Simulation summary

Calculations on beta-ZnP2 in P21/c with r²SCAN yield a length of lattice vector a of 8.798 Å, a lattice parameter b of 7.259 Å, a cell parameter along the c axis of 7.530 Å, a ρ of 3.601 g cm⁻³, a ⟨dNN⟩ of 2.238 Å and a cell angle beta (conventional cell) of 102.4 °. When ZnP2 (P21/c) is measured, a = 8.863, b = 7.288, c = 7.56 Å (on the paper's own axes) and the density is 3.55 g/cm³ (β, monoclinic).
With GGA-PBEsol, we obtain for YAlO3 (yttrium orthoaluminate) in R32, No. 155 (uniaxial strain ε = -1% along [0001]) a length of lattice vector a of 5.349 Å, a cell parameter along the c axis of 13.63 Å, a ρ of 4.835 g cm⁻³, a ⟨dNN⟩ of 2.004 Å, a min. O–1NN distance of 1.966 Å and a largest O–ligand distance in the first coordination shell of 2.132 Å. As measured, unstrained YAlO3 (perovskite, Pnma) has a density of 5.35 g/cm³ (from unit-cell volume).
Calculations on 2H-tungsten diselenide (biaxially strained by +0.5% in the (0001) plane) with PBE+D3(BJ) yield a length of lattice vector a of 3.297 Å, a cell parameter along the c axis of 12.77 Å, a ρ of 9.445 g cm⁻³, a ⟨dNN⟩ of 2.539 Å, a min. W–1NN distance of 2.539 Å and a largest W–ligand distance in the first coordination shell of 2.539 Å. When unstrained WSe2 (2H hexagonal, P63/mmc) is measured, a = 3.287, c = 12.983 Å (powder, 300 K, synchrotron XRD). When unstrained WSe2 (hexagonal, P63/mmc) is measured, the density is 9 g/cm³.
Calculations on Nb5Si3 in P63/mcm with GGA-PBEsol yield a length of lattice vector a of 7.507 Å, a cell parameter along the c axis of 5.220 Å, a ρ of 7.154 g cm⁻³ and a ⟨dNN⟩ of 2.593 Å. As measured, Nb5Si3 (P63/mcm) has a = 7.505, c = 5.227 Å (Mn5Si3 type, Nowotny phase) and a density of 7.05 g/cm³ (hexagonal, stabilized by carbon, nitrogen and boron).